compound & symmetry & theory & result & experiment \\
\hline
O$_7$Ti$_2$Y$_2$ & Cmc2$_1$ & r²SCAN shifted to the HSE06 gap & n(0) 2.11; electronic part of the relative permittivity (ε$_{el}$) 4.46; optical constant n at 589 nm 2.16; long-wavelength birefringence 0.027; birefringence value (Δn) at λ = 589 nm 0.028; ν$_d$ 32 & O7Ti2Y2 (Fd-3m): refractive index = 2.34 (quoted bulk value) \\
Ag$_3$Al$_3$Ca & P2$_1$/m & r²SCAN & plasma energy 4.96 eV; v$_F$,rms 7.49 ×10⁵ m/s; bulk resistivity × electron mean free path 15.9 ×10⁻¹⁶ Ω m²; minimum unscreened plasma frequency 4.33 eV; maximum Drude plasma frequency 5.66 eV; ρλ product along the best axis 11.9 ×10⁻¹⁶ Ω m² & - \\
Ag$_2$AlBiS$_4$ & Pmn2$_1$ & r²SCAN shifted to the HSE06 gap & theoretical onset energy in excess of the band gap E$_g$ 0.46 eV; energy at which direct absorption first reaches 10 per micrometre 2.93 eV; direct optical absorption coefficient α at λ = 589 nm 0.00 per μm; ideal solar cell efficiency η (thickness L = 0.5 μm, direct absorption) 11.1 % & - \\
AgLa$_4$Ni$_3$ & Pmm2 & r²SCAN & elastic stiffness C44 18.3 GPa; elastic stiffness C55 11.6 GPa; elastic stiffness C66 16.3 GPa & - \\
IK$_2$Na$_2$O$_6$ & C2/m & r²SCAN & ΔE$_{hull}$ 80 meV atom⁻¹; E$_{coh}$ per atom 3.24 eV per atom; density 3.32 g/cm^3; E$_{form}$ (SOC) -1.218 eV per atom & - \\
CuF$_6$HK & P1 & r²SCAN & average atomic basin volume of potassium from Bader analysis 19.9 Å³; average atomic basin volume of copper from Bader analysis 6.4 Å³; average atomic basin volume of hydrogen from Bader analysis 0.8 Å³; average atomic basin volume of fluorine from Bader analysis 14.6 Å³ & - \\
Sr3AlP3 & Cmce & HSE06 & theoretical direct band gap 1.79 eV; theoretical energy gap including spin-orbit interaction 1.79 eV & - \\
Y6C2Bi3 & I4/mmm & r²SCAN+rVV10 & occupation n_4d per Y atom 1.9; occupation n_2p per C atom 3.3; barycentre of the filled part of the C 2p band referenced to the Fermi energy -2.18 eV; occupation n_6s per Bi atom 1.6; barycentre of the filled part of the Bi 6s band referenced to the Fermi energy -11.43 eV; occupation n_6p per Bi atom 3.9 & - \\
Cu$_2$MgO$_{12}$Si$_4$ & P$\bar{1}$ & r²SCAN & elastic stiffness C44 48.6 GPa; elastic stiffness C55 74.8 GPa; elastic stiffness C66 70.0 GPa; elastic stiffness C14 -18.3 GPa; elastic stiffness C15 -24.3 GPa; elastic stiffness C16 56.4 GPa & - \\
N$_2$OSrW & P2$_1$/c & r²SCAN & theoretical lowest direct energy gap with spin–orbit effects 1.22 eV & - \\
Ba2UCmO6 & Fm-3m & r²SCAN+U & O NQR frequency ν$_{NQR}$ (highest line) 0.339 MHz & - \\
Cs$_3$ErPm$_2$Te$_6$ & C2/m & r²SCAN+rVV10 & electron density-of-states effective mass 1.2 m_0; CB effective density of states at 300 K 3.4e+19 per cm³; energy distance from the lowest conduction band to the next 0.27 eV; effective mass (holes) 0.54 m_0; density-of-states mass m$_d$* for holes 1.1 m_0; VB effective density of states at 300 K 2.8e+19 per cm³ & - \\
AsMnNi & F$\bar{4}$3m & r²SCAN & intensity reflection coefficient at 450 nm 44 %; intensity reflection coefficient at 550 nm 38 %; intensity reflection coefficient at 633 nm 38 %; intensity reflection coefficient at 650 nm 38 % & - \\
Ba$_2$CePaS$_6$ & P2$_1$/c & r²SCAN+rVV10 & volume 28.7 Å3/atom & - \\
GaSnZr$_6$ & Pm$\bar{3}$ & r²SCAN & saturation magnetisation μ_0M_s 0.095 T; spin polarization ratio at the Fermi level 25 % & - \\
FeIr$_6$Rh$_5$ & Immm & r²SCAN & average Fe Bader charge 0.85 e; average Rh Bader charge 0.08 e; average Ir Bader charge -0.21 e & - \\